Simulation summary

compound; symmetry; system; measured; method; result
cubic perovskite BaMoO3; Pm-3m; -; -; DFT (PBEsol); frequency of the lowest Γ-point optical mode (negative values denote imaginary frequencies) 138.9 cm⁻¹
PTaBr8; P2/m; -; -; r²SCAN+D3(BJ)-ATM; frequency of the lowest Γ-point optical mode (negative values denote imaginary frequencies) -106.2 cm⁻¹
LiPdGa2; Fm-3m; at 15 GPa; -; DFT-LDA; frequency of the lowest Γ-point optical mode (negative values denote imaginary frequencies) 195.7 cm⁻¹
CaAl2; P6/mmm; started as P6/mmm; -; DFT (PBE); frequency of the lowest Γ-point optical mode (negative values denote imaginary frequencies) 148.8 cm⁻¹
WZ InAs; -; +1% biaxial strain in the (11-20) plane; -; DFT (PBEsol); frequency of the lowest Γ-point optical mode (negative values denote imaginary frequencies) 38.48 cm⁻¹
perovskite KTaO3; -; -0.8% biaxial strain in the (001) plane; unstrained KTaO3 (Pm-3m): electronic permittivity = 4.592, refractive index = 2.2256 (single crystal, at 633 nm, refractive index at 1539 nm); DFT (PBEsol); "frequency of the lowest Γ-point optical mode (negative values denote imaginary frequencies) -44.94 cm⁻¹; average high-frequency dielectric constant 5.525; long-wavelength refractive index n_∞ averaged over polarisation directions 2.351; Δn (n_e − n_o) 0.009"
TiSi3O8; C2/m; -; -; DFT (PBE); "frequency of the lowest Γ-point optical mode (negative values denote imaginary frequencies) 125.6 cm⁻¹; average high-frequency dielectric constant 4.587"
SiCO4; P4/nbm; -; -; MACE-MPA-0 (machine-learned potential); frequency of the lowest Γ-point optical mode (negative values denote imaginary frequencies) -99.30 cm⁻¹
Li2ScInO4; I-4m2; -; -; r2SCAN meta-GGA; frequency of the lowest Γ-point optical mode (negative values denote imaginary frequencies) 133.7 cm⁻¹
GaS; R3m; -; "GaS (P63/mmc): refractive index = 2.715 (at 633 nm); GaS (hexagonal, P63/mmc): electronic permittivity = 6.7 (in the basal plane)"; PBE+D3(BJ); "frequency of the lowest Γ-point optical mode (negative values denote imaginary frequencies) 71.57 cm⁻¹; average high-frequency dielectric constant 6.585; long-wavelength refractive index n_∞ averaged over polarisation directions 2.566"
ScAl3C3; P63/mmc; +2.25% biaxial strain in the (0001) plane; -; BLYP; frequency of the lowest Γ-point optical mode (negative values denote imaginary frequencies) -74.57 cm⁻¹
MgSb2O6; P-421m; -; -; MACE-MPA-0 (machine-learned potential); frequency of the lowest Γ-point optical mode (negative values denote imaginary frequencies) 104.7 cm⁻¹